DFT results

- Pd3Zn (R-3m), on the lattice of Cu3Zn: PBEsol average DOS within approximately ±0.2 eV of the Fermi level 0.644 states/eV per atom, mean Fermi speed 5.107 10⁵ m/s
- Mo3SSe3Te2, 2D sheet, ε_biax = -0.5% in plane: PBEsol (remark: doubtful) VBM depth below vacuum 5.25 eV
- AsCdPSn (R3m): PBE+D3(BJ) V/N 27.3 A^3/atom
- TiV3O8 (P2/m), +1% biaxial strain in the (001) plane: LDA average DOS within approximately ±0.4 eV of the Fermi level 0.512 states/eV per atom, spin polarization near the Fermi level 82.14 %, max. atomic spin moment m_s 1.310 μB
- Mo4SeTe7 (Pm), (001) biaxial strain, ε = -2.4%: rev-vdW-DF2 a-axis lattice constant 5.923 angstrom, lattice parameter b 3.420 angstrom, c-axis length 14.16 angstrom, ρ 7.849 g/cm³, avg. NN distance r_NN 2.670 angstrom, smallest first-neighbour distance of selenium 2.540 angstrom
- AgAuZn6 (R-3m): PET-OMAD-S (machine-learned potential) V/N 14.6 A^3/atom
- CdMgO3Zn (Cm): LDA calculated E_gap 0.74 eV
- AgCrS4W (P2/m): r2SCAN average DOS within approximately ±0.2 eV of the Fermi level 0.288 states/eV per atom, spin polarization near the Fermi level -70.37 %, max. atomic spin moment m_s 2.643 μB
- Sb4Se3Te3, 2D sheet, ε_biax = +1.5% in plane: HSE06@PBE (remark: doubtful) VBM depth below vacuum 5.25 eV
- HfTaC2 (P4/mmm): PBE average DOS within approximately ±0.2 eV of the Fermi level 0.265 states/eV per atom, mean Fermi speed 8.081 10⁵ m/s
- Si7Sn (P-43m), +1.5% axial strain along [110] at fixed cross-section: PBEsol lowest optical phonon frequency at Γ (imaginary shown as negative) 92.58 cm-1
- Co2Ge3Sc3 (Cmcm), (001) biaxial strain, ε = +2%: LDA average DOS within approximately ±0.4 eV of the Fermi level 0.721 states/eV per atom
- Sn3Si5 (P3m1): PBEsol average DOS within approximately ±0.2 eV of the Fermi level 0.079 states/eV per atom
- CGeSe4 (Cc): MACE-MPA-0 (machine-learned potential) heat of formation 0.27 eV per atom
- S3SnSr (R3m), external pressure of 3 GPa: HSEsol calculated E_g^dir 0.977 eV
- Hf2S10TiZr2 (R-3m): SevenNet-l3i5 (machine-learned potential) shear modulus (VRH average) 43.84 GPa, modulus of elasticity (Hill average) 115.2 GPa, single-crystal elastic constant C11 283.2 GPa, single-crystal elastic constant C12 102.2 GPa, single-crystal elastic constant C13 64.11 GPa, single-crystal elastic constant C33 85.13 GPa
- AlGa6InN8 (Pm): PET-OMat-S (machine-learned potential) V/N 12.1 A^3/atom
- BiBrCd2 (P-6m2), cell parameters taken from Mn2BiBr: HSEsol calculated E_gap 0.00 eV
- InO6Sr2V (P4/mmm): PBEsol average DOS within approximately ±0.2 eV of the Fermi level 0.077 states/eV per atom
- monoclinic AlGaO3, (001) biaxial strain, ε = +0.75%: PBE0@PBE calculated E_gap 5.79 eV [experimental value: AlGaO3 (alloy, R-3c): band gap 6.45 eV (film, XPS energy-loss onset)]
- Hf4S5Te3 (Pm), uniaxial [010] strain of +3%: PBE+D3(BJ) maximum first-shell bond length around hafnium 2.876 angstrom, average transverse strain -0.559 %
- CoGa2Re3V2 (R3m): MACE-MPA-0 (machine-learned potential) V/N 13.7 A^3/atom
- PbO, sheet, -1.2% uniaxial strain in its plane, at right angles to a shortest lattice vector: r2SCAN E_vac − E_CBM 1.86 eV
- HgMn2Sb4Zn (P-3m1): MACE-MPA-0 (machine-learned potential) (remark: not the ground state) V/N 23.4 A^3/atom
- PrBiTe2Cl2 (P4mm), +1% uniaxial strain along [110], other dimensions held: MACE-MPA-0+D3(BJ) (machine-learned potential) strain energy 0.800 meV atom⁻¹, uniaxial stress σ (positive in tension) 0.905 GPa
- chalcopyrite MgSiP2 (I-42d), +3% biaxial strain in the (001) plane, other dimensions held: PBE+D3 direction-averaged hole mass m_h (harmonic mean) 0.312 m_e
- C5Si4Ta (P3m1): PET-OMat-S (machine-learned potential) shear modulus (VRH average) 117.1 GPa, modulus of elasticity (Hill average) 293.9 GPa, single-crystal elastic constant C11 404.1 GPa, single-crystal elastic constant C12 84.65 GPa, single-crystal elastic constant C13 96.11 GPa, single-crystal elastic constant C33 436.6 GPa
- Mn2S7Y2 (Fd-3m): LDA (remark: doubtful: it includes the strain energy of another functional's geometry) heat of formation -1.37 eV per atom
- AlAs3In2 (I-4m2): PET-OMat-S (machine-learned potential) bulk modulus B_0 54 GPa
- Bi2LiNbO6 (Pm): PBEsol V/N 16.1 A^3/atom
- monoclinic Br6K2Sn, -1.5% biaxial strain parallel to (001), zero out-of-plane strain: vdW-DF-C09 conduction-band effective mass 0.58 m_e
- Rb3LiGe4 (Pnma): PBE+D3(BJ) conduction-band effective mass 0.31 m_e